First-principles data

orthorhombic Ba₃Ti₂O₇ (Imm2)
functional: MACE-MPA-0 (machine-learned potential)
remark: without LO-TO splitting
top zone-centre optical mode: 625 1/cm

cubic MgCd₃Te₄ (P4̄3m)
functional: DFT-PBEsol
incompressibility: 40 GPa

orthorhombic TiCrSb (Pnma)
functional: DFT-r2SCAN
remark: doubtful
volume: 18.3 Å^3/atom

trigonal La₂InGaC₂O₂ (P3m1)
functional: DD-r2SCANH
theoretical energy band gap: 2.31 eV

SiGeC2 (P3m1), at 8 GPa
functional: MS0
electron effective mass m*: 0.39 mₑ

cubic Ni₃Pb (Pm3̄m)
functional: DFT-PBEsol
volume: 13.2 Å^3/atom

tetragonal CdZn₃Se₄ (I4̄2m)
functional: DFT-PBEsol
second-order elastic constant C33: 81.10 GPa
second-order elastic constant C44: 34.02 GPa
νH: 0.325
polycrystalline P-wave velocity: 4.158 km s⁻¹
shear sound speed (polycrystalline): 2.117 km s⁻¹
θD from elastic constants: 245.7 K

cubic Mg₄Hf₄Cu₃AgIn₄ (P4̄3m)
functional: optB88-vdW
remark: doubtful
average DOS within approximately ±0.4 eV of the Fermi level: 0.436 states/eV per atom

monoclinic iridium monosilicide (P2₁/c), (001) biaxial strain, ε = +2.4%
functional: DFT-r2SCAN
volume: 14.1 Å^3/atom
measured: unstrained IrSi (Pnma): volume = 13.99 Å³/atom (diffraction)

orthorhombic-I zirconia (Pbca), (001) biaxial strain, ε = +0.8%
functional: GW (G₀W₀@HSE06)
theoretical minimum vertical band gap: 5.854 eV
measured: unstrained ZrO2 (monoclinic, P21/c): smallest direct gap = 5.3 eV (electron energy loss spectroscopy)

rhombohedral Hf₂In₂C (R3̄m), (0001) biaxial strain, ε = +1.5%
functional: DFT-r2SCAN
average DOS within approximately ±0.2 eV of the Fermi level: 0.328 states/eV per atom
strain energy per atom: 6.794 meV atom⁻¹
mean in-plane stress σ∥ (positive = tensile): 3.644 GPa

Sr4Te3 (R-3m)
functional: DFT-PBEsol
volume: 39.5 Å^3/atom

trigonal Sr₂CoZnO₂Se₂ (P3m1)
functional: DFT-PBEsol
net spin moment: 0.37 μB/atom

tetragonal LiY₂Cu₂ (P4/mbm), under 8 GPa pressure
functional: PET-MAD-S 1.6 (machine-learned potential)
volume: 18.9 Å^3/atom

Hf2NiSi2 (C2/m)
functional: PET-OMat-S (machine-learned potential)
G_Hill: 95.63 GPa
aggregate Young's modulus Y (VRH): 240.7 GPa
νH: 0.258
polycrystalline P-wave velocity: 5.410 km s⁻¹
shear sound speed (polycrystalline): 3.088 km s⁻¹
θD from elastic constants: 408.7 K

trigonal Hf₄SnS₄Se₆ (P3m1), [11̄00] axis strained by +3%, remaining dimensions unchanged
functional: DFT (LDA)
theoretical energy band gap: 0.30 eV

orthorhombic LaY₂RhPd₂Sn₃ (Amm2)
functional: DFT-PBEsol
average DOS within approximately ±0.2 eV of the Fermi level: 0.504 states/eV per atom

orthorhombic silver indium selenide (Imma)
functional: DFT-HSE06
theoretical energy band gap: 0.00 eV
measured: AgInSe2 (chalcopyrite, I-42d): band gap = 1.2 eV (direct)

cubic Ca₃GeO₅ (P4̄3m), cell parameters taken from Sr₃GeO₅
functional: RS-DDH
theoretical minimum vertical band gap: 4.636 eV

monoclinic TaHf₂Se₆ (C2/m)
functional: HSE06+D3(BJ)
theoretical energy band gap: 0.00 eV

CdHg7Te8 (C2/m), at 2 GPa
functional: DFT-PBEsol
volume: 26.3 Å^3/atom

rhombohedral GeSb₂Se₂Te₂ (R3̄m), under 1 GPa pressure
functional: DFT-r2SCAN
average DOS within approximately ±0.2 eV of the Fermi level: 0.447 states/eV per atom

TeOCl4 (I4/m), on the lattice of WOCl4
functional: DFT-HSE06
theoretical minimum vertical band gap: 2.279 eV

triclinic C₄H₈N₃O₄As (P1), under 1 GPa pressure
functional: N12
theoretical energy band gap: 3.47 eV

orthorhombic GaAl₄As₄Sb (Imm2), (001) biaxial strain, ε = -0.75%
functional: DFT-r2SCAN
volume: 23.9 Å^3/atom

MoWIr4Ga2 (P4/mmm)
functional: DFT-r2SCAN
theoretical energy band gap: 0.00 eV

monoclinic Li₂NiBr₅ (Cm)
functional: PBEsol+DMFT
maximum dynamically screened moment of a d shell in the paramagnetic state: 0.407 μB
largest unscreened (instantaneous) d-shell local moment: 1.214 μB
mass enhancement m*/m: 1.918

tetragonal carbon disulfide (P4₂/mnm), under 0.5 GPa pressure
functional: HSE06+BSE
lowest direct exciton binding energy: 2.322 eV
EX (lowest bright state): 3.146 eV

tetragonal Ba₂SnBi₅ (I4mm), cell parameters taken from Ba₂AlBi₅
functional: DFT-r2SCAN
second-order elastic constant C33: 42.68 GPa
second-order elastic constant C44: 17.52 GPa
νH: 0.326
polycrystalline P-wave velocity: 2.564 km s⁻¹
shear sound speed (polycrystalline): 1.302 km s⁻¹
θD from elastic constants: 133.7 K

monoclinic C₂H₉N₁₁O₈ (C2/c)
functional: r2SCAN+D3(BJ)
remark: without LO-TO splitting
top zone-centre optical mode: 3608 1/cm

orthorhombic ZrTiMo₂Si₂ (Pmn2₁)
functional: r2SCAN+SOC
volume: 16.0 Å^3/atom

tetragonal Zr₂GeAsTe₂ (P4̄m2)
functional: rSCAN
reflectance (589 nm): 48.57 %
589 nm refractive index: 4.190
k at 589 nm: 2.378
193 nm refractive index: 1.506
k at 193 nm: 2.578